Calculated properties

We ran r²SCAN+rVV10 on ZnSb2 [No. 33] and found that its formation enthalpy is -0.04 eV per atom. When Cs2O [No. 162] is calculated with r²SCAN+rVV10, the formation enthalpy is -1.11 eV per atom. Measurements on Cs2O (R-3m) find a formation enthalpy of -345.9 kJ/mol (298 K, thermochemical tables). When PbV2O6 [C2/m] is calculated with G0W0 with spin-orbit coupling, the calculated band gap Eg is 2.96 eV. Measurements on PbV2O6 (Pnma) find a band gap of 2.6 eV. When Li2TiO3 [Imm2] is calculated with DD-r²SCANH, the calculated band gap Eg is 4.99 eV. When BaAu2Si2 [I4/mmm] is calculated with a learned potential, which relaxed it where DFT didn't, the MLIP-relaxed volume is 21.16 A^3/atom, the formation energy from geometry optimization with a machine learning interatomic potential alone is -0.381 eV per atom and the ΔE_hull from MLFF-only structural relaxation is 69 meV/atom. When TiNbIn [No. 107] is calculated with r²SCAN+rVV10, the largest local moment is 0.58 μ_B, the μ_0M_s is 0.00 T, the magnitude of the spin polarization at the Fermi level is 0.0 % and the energy gain of the FM state over the most stable alternative spin configuration is -5.1 meV per magnetic atom. We ran r²SCAN on Y3Au3Sb4 [I-43d] and found that its mass per unit volume is 9.19 g/cc, its signed distance to the hull of all other phases (positive above) is -44 meV/atom and its E_coh is 4.21 eV per atom. Experimentally, it has a density of 9.35 g/cm³ (directly measured density). When Zr2BS [P63/mmc] is calculated with PBEsol, fully quasi-harmonic, the full-QHA αV/3 at 300 K (PBEsol) is 7.0 ppm/°C. Experiment gives it a linear thermal expansion coefficient of 7.64 10⁻⁶/K (polycrystal, 99.03% dense, 295 to 1473 K). We ran r²SCAN+rVV10 on Na2SO4 [No. 164] and found that its mass per unit volume is 2.81 g/cc, its signed distance to the hull of all other phases (positive above) is 29 meV/atom and its E_coh is 4.37 eV per atom. As measured, Na2SO4 (Fddd) has a cohesive energy of 2877.2 kJ/mol (298 K). As measured, Na2SO4 (orthorhombic, Fddd) has a density of 2680 kg/m³ (298 K). We ran HSE on BaCu2S2 [P-3m1] and found that its calculated minimum direct band gap is 1.98 eV. Measurements on BaCu2S2 (α, Pnma) find a band gap of 2.3 eV. When Li2LuYO4 [No. 123] is calculated with r²SCAN, the atomic volume is 10.6 A^3/atom. When BaTe3 [No. 63] is calculated with r²SCAN+rVV10, the atomic volume is 35.9 A^3/atom. We ran r²SCAN on KNi3HgS2 [No. 166] and found that its mass per unit volume is 5.46 g/cc, its E_coh is 3.55 eV per atom and its Fermi-level density of states is 0.425 per eV per atom. When Li3Be2I7 [No. 5] is calculated with HSE, the calculated band gap Eg is 4.72 eV. We ran r²SCAN on CaTiN2 [I-42d] and found that its calculated band gap Eg is 3.04 eV. We ran r²SCAN+rVV10 on Ta3O7F [No. 38] and found that its mass per unit volume is 7.16 g/cc, its signed distance to the hull of all other phases (positive above) is 96 meV/atom and its E_coh is 7.27 eV per atom. We ran r²SCAN+rVV10 on CaLa2GeCl4 [No. 166] and found that its atomic volume is 29.2 A^3/atom. We ran r²SCAN on Fe3Rh [No. 225] and found that its largest local moment is 3.12 μ_B, its μ_0M_s is 2.22 T, its magnitude of the spin polarization at the Fermi level is 36 % and its energy gain of the FM state over the most stable alternative spin configuration is 173 meV per magnetic atom. In experiments on Fe0.75Rh0.25 (alloy), the saturation moment per atom is 2.39 μB (0 K). When KIrCdH6 [No. 160] is calculated with vdW-DF3-opt2, the magnetization M is 0.00 μB per atom. We ran HSE on CaGa2Te4 [P-42m] and found that its calculated minimum direct band gap is 1.46 eV. We ran a fit to the RPA's screening (on r²SCAN's bands) on NaH [No. 225] and found that its range-separation parameter μ is 1.10 Å⁻¹. When Sb2O3 [No. 45] is calculated with r²SCAN+rVV10, the formation enthalpy is -1.43 eV per atom. As measured, Sb2O3 (phase not stated) has a formation enthalpy of -163 kcal/mol (calorimetry). When CdC2O4 [No. 14] is calculated with r²SCAN, of the electrons alone, at long wavelengths, the n is 1.721 and the double refraction is 0.254. We ran r²SCAN+D4 on Ag(NH3)Br [P21/m] and found that its magnetization M is 0.00 μB per atom. We ran r²SCAN on Na3V5O14 [No. 157] and found that its magnetization M is 0.00 μB per atom. We ran GGA-PBEsol on Li3Sc(BO3)2 [No. 5] and found that its mass per unit volume is 2.69 g/cc. When SrS3 [No. 113] is calculated with a calculation of effective masses (r²SCAN on HSE06+D3's structure, without spin-orbit coupling), the ⟨mh*⟩ (r²SCAN) is 2.17 m_e, the electron DOS mass is 0.76 m_e, the lightest principal electron mass is 0.55 m_e, the largest principal value of the conduction-band effective mass tensor is 1.91 m_e, the energy separation to the next conduction band at the CBM is 0.25 eV and the valence-band DOS effective mass is 4.14 m_e. When Na2TiO2S [No. 15] is calculated with HSE, the calculated band gap Eg is 3.92 eV. We ran r²SCAN, averaged at 300 K on alpha-MgCl2 [R-3m] and found that its ⟨mh*⟩ is 1.61 m_e. When BaGe3 [No. 194] is calculated with r²SCAN, the atomic volume is 25.8 A^3/atom. We ran HSE06 with spin-orbit coupling on NbOI2 [No. 5] and found that its calculated band gap Eg is 1.49 eV. In experiments on NbOI2 (C2), the optical gap is 1.74 eV (nanostructure, 100 nm, optical absorption). When Hg3Sb2OF6 [No. 5] is calculated with HISS, the calculated HISS band gap is 3.39 eV and the calculated HISS minimum direct gap minus fundamental gap is 0.05 eV.